Q: What does r2SCAN give for SrGa4O7 (C2/c, #15)?
A: The V/N is 14.3 Å³ per atom.
Experimentally, SrGa4O7 (C2/c) has a volume of 14.11 Å³/atom (diffraction).

Task: estimate the r2SCAN+rVV10 result for Ta3Al (Cmcm, #63).
Answer: V/N 17.2 Å³ per atom